Calculated properties

RuFe (Pm-3m)
functional: DFT (PBE)
calculated density: 10.05 g/cm3
mean nearest-neighbour distance: 2.564 angstrom
cell length a: 2.960 angstrom
d_min(Ru–any atom): 2.564 angstrom

AlNbO4 (P-4m2), at 20 GPa
functional: PET-OMAD-S (machine-learned potential)
mean atomic volume: 9.0 Å^3/atom

ZrNiSi2 (Pmn2_1), -0.5% biaxial strain in the (010) plane
functional: MACE-MPA-0 (machine-learned potential)
energy difference ΔE with respect to the unstrained lattice: 0.507 meV atom⁻¹
average in-plane stress (tensile positive): -1.151 GPa

In3Ga3S2Se4 (Cm), -1.5% biaxial strain in the (001) plane
functional: PBE+D3(BJ)
cell length a: 16.07 angstrom
unit cell dimension b: 3.781 angstrom
lattice constant c: 11.93 angstrom
calculated density: 5.138 g/cm3
mean nearest-neighbour distance: 2.500 angstrom
min. Se–1NN distance: 2.487 angstrom

tetragonal rutile VO2
functional: DFT (PBEsol)
remark: doubtful
ΔE_f: -2.47 eV atom⁻¹
experiment: formation enthalpy -713 kJ/mol, or -2.46 eV/atom (tetragonal)

Mn5CdTe (P4/mmm)
functional: DFT-LDA
magnetic moment per atom: 0.00 μ_B/atom

Fe4PtNi3 (C2/m), +1.5% biaxial strain in the (001) plane
functional: DFT (PBE)
maximum first-shell Fe–neighbour separation r_max: 2.641 angstrom
strain perpendicular to the (001) plane: -1.606 %

Li2PbNAs (P4/mmm), +1% biaxial strain in the (001) plane
functional: MACE-MPA-0 (machine-learned potential)
energy difference ΔE with respect to the unstrained lattice: 1.511 meV atom⁻¹
average in-plane stress (tensile positive): 1.448 GPa

ordered Al0.375Ga0.625N (Pmm2)
functional: optB88-vdW
conduction-band effective mass: 0.22 mₑ

AgInPBr (P2/m)
functional: r2SCAN meta-GGA
ΔE_f: -0.28 eV atom⁻¹

HfSeTe (P3m1), -1.5% uniaxial strain along [1-100]
functional: DFT (PBE)
DOS near E_F (about ±0.2 eV): 0.219 states/eV per atom
avg. Fermi velocity v_F: 4.407 10⁵ m/s

ordered AlP0.5As0.5 (R3m), -2.4% biaxial strain in the (0001) plane
functional: DFT (PBEsol)
energy difference ΔE with respect to the unstrained lattice: 14.11 meV atom⁻¹
average in-plane stress (tensile positive): -4.423 GPa

Ca3Zr2O7 (I4/mmm)
functional: DFT (PBE)
conduction-band effective mass: 0.55 mₑ

InTaO4 (Cmmm)
functional: r2SCAN meta-GGA
ΔE_f: -2.58 eV atom⁻¹

Ga2TeS (Fmmm)
functional: r2SCAN meta-GGA
mean atomic volume: 25.5 Å^3/atom

NiCo2Al2 (P3m1)
functional: DFT (PBE)
magnetic moment per atom: 0.46 μ_B/atom

TaWMoNi (F-43m)
functional: DFT (PBE)
calculated density: 14.08 g/cm3
mean nearest-neighbour distance: 2.710 angstrom
cell length a: 6.258 angstrom
average Ta-site bond length (8 nearest neighbors): 2.710 angstrom

α-Cr
functional: DFT (PBEsol)
bulk elastic modulus: 284 GPa
experiment: bulk modulus 160.2 GPa

BeBr2 (P3_121)
functional: DFT (PBE)
mean atomic volume: 26.8 Å^3/atom
experiment: BeBr2 (Ibam): volume 26.77 Å³/atom (diffraction)

Mg5SSe3Te (Imm2)
functional: DFT (PBE)
remark: doubtful
directional harmonic mean hole mass ⟨1/m_h*⟩⁻¹: 0.714 mₑ

ordered In0.5Ga0.25Al0.25N (Pmm2)
functional: DFT (PBE)
ΔE_f: -0.18 eV atom⁻¹

CoIrSi2 (P2_1)
functional: DFT (PBEsol)
ΔE_f: -0.67 eV atom⁻¹

Co2Cu (I4/mcm)
functional: DFT (PBEsol)
magnetic moment per atom: 1.14 μ_B/atom

PtCoOSe (R3m), +2.25% uniaxial strain along [1-100], other dimensions held
functional: PW91
remark: doubtful
DOS near E_F (about ±0.2 eV): 0.499 states/eV per atom